{"formula": "tetragonal Sc-Co-Pt compound Sc3CoPt2", "sg": "P4/mmm, no. 123", "xc": "SCAN", "theoretical band gap E_g [eV]": 0.00}
{"formula": "hexagonal CuCNSe", "sg": "P63mc, no. 186", "xc": "HSE06 hybrid DFT", "theoretical band gap E_g [eV]": 3.14}
{"formula": "orthorhombic MgNi2O5 (magnesium nickel oxide)", "sg": "Cmcm, no. 63", "case": "alternating spin-up and spin-down (110) planes", "xc": "r2SCAN meta-GGA", "mean atomic volume [A^3/atom]": 12.7}
{"formula": "tetragonal CuInGa4Se8 (copper indium gallium selenide)", "sg": "P-42m, no. 111", "xc": "DFT (PBEsol)", "remark": "without LO-TO splitting", "highest Γ-point phonon frequency [cm⁻¹]": 285}
{"formula": "TiFe4Ir", "sg": "F-43m", "case": "-1.2% uniaxial strain along [001]", "xc": "r2SCAN meta-GGA", "remark": "doubtful", "mean atomic volume [A^3/atom]": 12.8}
{"formula": "AgTlMnTe2", "sg": "F222", "xc": "MACE-MPA-0 (machine-learned potential)", "E_f [eV per atom]": -0.21}
{"formula": "tetragonal HfTe (hafnium telluride)", "sg": "P4/nmm, no. 129", "case": "under biaxial strain of +1.2% in the (001) plane", "xc": "HSE06+D3(BJ)", "remark": "doubtful: it relaxed to a cell whose proportions differ from the given one's by over 8%", "mean atomic volume [A^3/atom]": 22.3}
{"formula": "K2Li4SbAs", "sg": "Pmm2", "case": "+2.25% biaxial strain in the (001) plane", "xc": "PBEsol+D3(BJ)", "strain energy [meV per atom]": 3.966, "average in-plane normal stress (+ tensile, − compressive) [GPa]": 1.267}
{"formula": "orthorhombic Bi2SeO6", "sg": "Ccce, no. 68", "xc": "DFT (PBEsol)", "mean atomic volume [A^3/atom]": 13.8}
{"formula": "trigonal Hg3Zn3Se4Te2", "sg": "P3m1, no. 156", "case": "[0001] axis strained uniaxially by -1.5%", "xc": "DFT (PBEsol)", "mean atomic volume [A^3/atom]": 27.3}
{"formula": "B20 RuGe", "sg": "P213", "xc": "rev-vdW-DF2", "remark": "doubtful: it includes the strain energy of another functional's geometry", "E_f [eV per atom]": -0.25}
{"formula": "triclinic HgGaCl4 (mercury gallium chloride)", "sg": "P-1, no. 2", "xc": "HSE06+D3", "unit cell dimension a [Å]": 6.544, "cell length b [Å]": 6.724, "cell parameter along the c axis [Å]": 9.433, "crystallographic density D_x [g cm⁻³]": 3.880, "mean NN distance [Å]": 2.238, "shortest Hg–X distance (X in the first shell) [Å]": 2.502}
{"formula": "CsTlCu2Br4", "sg": "I222", "xc": "SOGGA", "theoretical band gap E_g [eV]": 2.53}
{"formula": "monoclinic Mo-Ni compound Mo2Ni7", "sg": "C2/m, no. 12", "xc": "SevenNet-l3i5 (machine-learned potential)", "lowest optical phonon frequency at Γ (imaginary shown as negative) [cm⁻¹]": 45.97}
{"formula": "Ag2SnPbTe4", "sg": "Fmm2", "xc": "PET-OMat-S (machine-learned potential)", "K_0 [GPa]": 31}
{"formula": "ilmenite-type MgGeO3", "case": "[0001] axis strained uniaxially by -1%", "xc": "HSE06 hybrid DFT", "mean atomic volume [A^3/atom]": 9.6, "experimental value": "unstrained MgGeO3 (R-3): volume = 9.67 Å³/atom (diffraction)"}